Computed values

Calculations on ordered AlP₀.₇₅As₀.₂₅ [Amm2] (biaxial ε∥ = -1.5%, (010) plane) with DFT (PBEsol) yield an energy relative to the unstrained cell of 5.069 meV/atom and a mean in-plane stress, positive in tension of -2.542 GPa.
With r2SCAN meta-GGA, we obtain for ordered Cs₀.₅Rb₀.₅CN [Pmm2] a highest zone-centre vibration of the computed cell of 2139 cm⁻¹.
Calculations on TlMgInI₂Br₄ [C2] (at the lattice parameters of TlCdInI₂Br₄) with DD-PBE0+SOC yield a computed smallest direct gap of 3.687 eV.
Calculations on laitakarite (Bi₄Se₃) [R-3m] (biaxial ε∥ = +1%, (0001) plane) with GFN1-xTB (tight binding) yield an energy relative to the unstrained cell of 1.179 meV/atom and a mean in-plane stress, positive in tension of 0.693 GPa.
Calculations on Sn₂InN [R3m] with MS-B86bl yield a density of states within about 0.2 eV of the Fermi level of 0.370 states/eV per atom and a mean Fermi velocity of 8.561 10⁵ m/s.
With DFT-LDA, we obtain for SiS₂ [I4/mcm] an energy of formation of 0.03 eV/atom. In the lab, SiS2 (Ibam) shows a formation enthalpy of -250 kJ/mol (298 K, thermochemical tables).
Calculations on Sr₂NiCuP₂ [P-6m2] with HISS (remark: without LO-TO splitting) yield a top optical phonon of 288 cm-1.
Calculations on ordered Ba₂.₅Sr₀.₅OS₂ [C2/m] with DFT-LDA (remark: doubtful: it includes the strain energy of another functional's geometry) yield an energy of mixing from Ba3OS2 and Sr3OS2 in the P-3m1 structure of -0.452 meV/atom.
With r2SCAN meta-GGA, we obtain for HfTiC [Pmn21] a volume of 14.8 Å³/atom.
Calculations on ordered Mg₀.₂Hg₀.₈S [I-4m2] with r2SCAN+D3(BJ) yield a mean electron mass of 0.07 m_e.
Calculations on Si4GeSn3 [P2] with PET-MAD-S 1.6 (machine-learned potential) (remark: without LO-TO splitting) yield a top optical phonon of 423 cm-1.
With r2SCAN+SOC, we obtain for TiAu4Al3 [P4/mmm] a volume of 16.2 Å³/atom.